DFT results

Crystal & Space group & System & Theory & Remark & Result & experiment \\
\hline
HfV2Au4Si4 & Immm & - & PBE & - & a 3.916 angstrom; length of lattice vector b 6.692 angstrom; lattice constant c 14.00 angstrom & - \\
CsGaRe2O6 & P4/mmm & -1% biaxial strain in the (001) plane & PBEsol & - & a 5.869 angstrom; lattice constant c 3.807 angstrom; density 8.498 g/cc; average nearest-neighbor distance 1.988 angstrom; shortest Ga–neighbor distance in the first coordination shell 1.865 angstrom; largest Ga–ligand distance in the first coordination shell 1.865 angstrom & - \\
monoclinic VCuI$_2$F & C2/m, no. 12 & - & PBEsol & - & a 7.926 angstrom; length of lattice vector b 7.515 angstrom; lattice constant c 7.682 angstrom; density 5.756 g/cc; average nearest-neighbor distance 2.404 angstrom; conventional unit-cell parameter β 102.4 degrees & - \\
cubic germanium(II) selenide & - & at 4.5 GPa & PBEsol & - & a 5.448 angstrom; density 6.227 g/cc; average nearest-neighbor distance 2.724 angstrom; shortest Se–neighbor distance in the first coordination shell 2.724 angstrom; largest Se–ligand distance in the first coordination shell 2.724 angstrom; relative change in volume ΔV/V$_0$ -5.623 % & GeSe (high-temperature cubic B1, Fm-3m) at ambient pressure: a = 5.73 Å; GeSe (orthorhombic, Pnma) at ambient pressure: density = 5.6 g/cm³ (298 K) \\
tetragonal LuIn$_2$Ga & P4/mmm, no. 123 & - & PBEsol & - & a 4.369 angstrom; lattice constant c 4.487 angstrom; density 9.195 g/cc; average nearest-neighbor distance 3.090 angstrom & - \\
orthorhombic Ti$_2$N$_2$O & Cmc2$_1$, no. 36 & - & PBEsol & - & a 10.01 angstrom; length of lattice vector b 5.981 angstrom; lattice constant c 5.423 angstrom; density 2.859 g/cc; average nearest-neighbor distance 1.841 angstrom & - \\
monoclinic CaMgO$_4$ & P2$_1$/c, no. 14 & - & PBEsol & - & a 5.106 angstrom; length of lattice vector b 5.015 angstrom; lattice constant c 5.168 angstrom; density 3.222 g/cc; average nearest-neighbor distance 1.713 angstrom; conventional unit-cell parameter β 91.06 degrees & - \\
WTeMoO9 & P3m1 & - & PBEsol & - & a 5.348 angstrom; lattice constant c 6.547 angstrom; density 5.646 g/cc; average nearest-neighbor distance 1.887 angstrom & - \\
monoclinic CrTa$_2$O$_7$ & Cm, no. 8 & - & PBE+U & - & a 20.35 angstrom; length of lattice vector b 3.870 angstrom; lattice constant c 11.94 angstrom; conventional unit-cell parameter β 120.4 degrees & - \\
trigonal WMo$_3$Se$_4$Te$_4$ & P3m1, no. 156 & - & rVV10 & - & a 3.472 angstrom; lattice constant c 27.41 angstrom; density 7.532 g/cc; average nearest-neighbor distance 2.656 angstrom & - \\
orthorhombic Ba$_3$Co$_2$O$_5$ & Immm, no. 71 & - & PBE+U & - & a 3.819 angstrom; length of lattice vector b 4.239 angstrom; lattice constant c 20.84 angstrom & - \\
monoclinic Bi$_2$RuFeO$_6$ & C2/m, no. 12 & at 4.5 GPa & r²SCAN & - & a 5.823 angstrom; length of lattice vector b 5.393 angstrom; lattice constant c 7.837 angstrom; density 9.056 g/cc; average nearest-neighbor distance 2.017 angstrom; shortest Bi–neighbor distance in the first coordination shell 2.190 angstrom & - \\
Ga4Al2N3As3 & P3m1 & - & r²SCAN & - & a 3.598 angstrom; lattice constant c 17.51 angstrom; density 5.070 g/cc; average nearest-neighbor distance 2.096 angstrom; shortest Ga–neighbor distance in the first coordination shell 1.936 angstrom; largest Ga–ligand distance in the first coordination shell 2.414 angstrom & - \\
HfZrS3O & Amm2 & - & PBE & - & a 3.557 angstrom; length of lattice vector b 8.698 angstrom; lattice constant c 7.665 angstrom; density 5.348 g/cc; average nearest-neighbor distance 2.327 angstrom & - \\
tetragonal TaNbN & P4/nmm, no. 129 & +0.8% uniaxial strain along [110] & PBEsol & - & a 3.132 angstrom; lattice constant c 7.890 angstrom; density 12.35 g/cc; average nearest-neighbor distance 2.198 angstrom; shortest N–neighbor distance in the first coordination shell 2.197 angstrom; largest N–ligand distance in the first coordination shell 2.244 angstrom & - \\
3R-niobium(IV) selenide & - & -1.5% biaxial strain in the (0001) plane & PBE+D3(BJ) & - & a 3.365 angstrom; lattice constant c 18.67 angstrom; density 6.825 g/cc; average nearest-neighbor distance 2.580 angstrom; shortest Nb–neighbor distance in the first coordination shell 2.578 angstrom; largest Nb–ligand distance in the first coordination shell 2.585 angstrom & unstrained NbSe2 (2H, P63/mmc): density = 6.3 g/cm³; unstrained NbSe2 (3R, R3m): a = 3.45 Å \\
Ga3Al3N3As2P & P31m & -2.4% biaxial strain in the (0001) plane & PBEsol & - & a 5.991 angstrom; lattice constant c 6.000 angstrom; density 4.567 g/cc; average nearest-neighbor distance 2.037 angstrom; shortest As–neighbor distance in the first coordination shell 2.331 angstrom; largest As–ligand distance in the first coordination shell 2.427 angstrom & - \\
monoclinic RuCo$_3$NiSi$_{10}$ & Cm, no. 8 & at 12 GPa & r²SCAN & - & a 12.38 angstrom; length of lattice vector b 3.694 angstrom; lattice constant c 9.180 angstrom; density 5.542 g/cc; average nearest-neighbor distance 2.262 angstrom & - \\
rhombohedral AuAlAsI & R3m, no. 160 & +0.8% biaxial strain in the (0001) plane & PBE & - & a 4.214 angstrom; lattice constant c 22.42 angstrom; density 6.150 g/cc; average nearest-neighbor distance 2.512 angstrom; shortest Au–neighbor distance in the first coordination shell 2.417 angstrom; largest Au–ligand distance in the first coordination shell 2.417 angstrom & - \\
rhombohedral Al$_4$HfZrC$_5$ & R3m, no. 160 & -2% biaxial strain in the (11-20) plane & PBE & - & a 3.302 angstrom; lattice constant c 40.25 angstrom; density 5.653 g/cc; average nearest-neighbor distance 2.060 angstrom; shortest C–neighbor distance in the first coordination shell 1.917 angstrom; largest C–ligand distance in the first coordination shell 2.378 angstrom & - \\
monoclinic ordered In$_{0.25}$Ga$_{0.25}$Al$_{0.5}$As$_{0.25}$P$_{0.5}$Sb$_{0.25}$ & Pm, #6 & - & PBEsol & - & a 7.080 angstrom; length of lattice vector b 4.090 angstrom; lattice constant c 13.59 angstrom; density 4.260 g/cc; average nearest-neighbor distance 2.442 angstrom; conventional unit-cell parameter β 100.0 degrees & - \\
monoclinic Nb$_2$W$_5$ & C2/m, no. 12 & - & PBEsol & - & a 9.541 angstrom; length of lattice vector b 4.499 angstrom; lattice constant c 5.277 angstrom; density 16.28 g/cc; average nearest-neighbor distance 2.745 angstrom; conventional unit-cell parameter β 95.84 degrees & - \\
trigonal Al$_2$AsSb & P3m1, no. 156 & +1% biaxial strain in the (0001) plane & PBEsol & - & a 4.218 angstrom; lattice constant c 6.855 angstrom; density 3.940 g/cc; average nearest-neighbor distance 2.530 angstrom; shortest Sb–neighbor distance in the first coordination shell 2.626 angstrom; largest Sb–ligand distance in the first coordination shell 2.672 angstrom & - \\
orthorhombic lithium manganese(III,IV) oxide & Imma, no. 74 & - & PBEsol & not the ground state & a 5.640 angstrom; length of lattice vector b 5.659 angstrom; lattice constant c 8.359 angstrom; density 4.501 g/cc; average nearest-neighbor distance 1.876 angstrom & LiMn2O4 (spinel, Fd-3m): density = 4.2 g/cm³ \\
orthorhombic Hf$_3$SnO$_8$ & Amm2, no. 38 & +1.5% uniaxial strain along [001] & PBE & - & a 3.566 angstrom; length of lattice vector b 7.226 angstrom; lattice constant c 10.78 angstrom; density 9.351 g/cc; average nearest-neighbor distance 2.045 angstrom; shortest Sn–neighbor distance in the first coordination shell 2.045 angstrom & - \\
orthorhombic La$_2$Ni$_2$GaAs & Imm2, no. 44 & - & PBEsol & - & a 4.088 angstrom; length of lattice vector b 4.122 angstrom; lattice constant c 14.50 angstrom; density 7.339 g/cc; average nearest-neighbor distance 2.628 angstrom; shortest Ga–neighbor distance in the first coordination shell 2.402 angstrom & - \\
SrAg2 & Imma & +2% biaxial strain in the (001) plane & PBE & - & a 4.945 angstrom; length of lattice vector b 7.926 angstrom; lattice constant c 8.237 angstrom; density 6.241 g/cc; average nearest-neighbor distance 3.020 angstrom; shortest Sr–neighbor distance in the first coordination shell 3.380 angstrom & SrAg2 (Imma): a = 4.817, b = 7.71, c = 8.263 Å (diffraction, on the paper's own axes) \\
rhombohedral Cd$_5$SeTe$_4$ & R3m, no. 160 & -1.2% biaxial strain in the (0001) plane & PBEsol & - & a 4.483 angstrom; lattice constant c 56.06 angstrom; density 5.878 g/cc; average nearest-neighbor distance 2.745 angstrom; shortest Cd–neighbor distance in the first coordination shell 2.635 angstrom; largest Cd–ligand distance in the first coordination shell 2.813 angstrom & - \\
PbZnO2 & P3m1 & at 0.5 GPa & PBE & - & a 3.456 angstrom; lattice constant c 6.402 angstrom; density 7.638 g/cc; average nearest-neighbor distance 2.114 angstrom; mean distance d$_{avg}$ of the 4 nearest atoms from the Pb site 2.421 angstrom & - \\
trigonal Zr$_3$Mn$_8$Si & P3m1, no. 156 & -2.4% uniaxial strain along [0001] & PBEsol & - & a 4.816 angstrom; lattice constant c 7.740 angstrom; density 7.916 g/cc; average nearest-neighbor distance 2.473 angstrom; shortest Zr–neighbor distance in the first coordination shell 2.693 angstrom; largest Zr–ligand distance in the first coordination shell 2.985 angstrom & - \\
β-InGaO$_3$ & - & -1% uniaxial strain along [010] & PBEsol & - & a 13.06 angstrom; length of lattice vector b 3.201 angstrom; lattice constant c 6.025 angstrom; density 6.264 g/cc; average nearest-neighbor distance 1.900 angstrom; shortest Ga–neighbor distance in the first coordination shell 1.829 angstrom & - \\
orthorhombic Fe$_3$Si$_3$P & Pnma, no. 62 & - & PBE & - & a 18.02 angstrom; length of lattice vector b 3.348 angstrom; lattice constant c 5.634 angstrom & - \\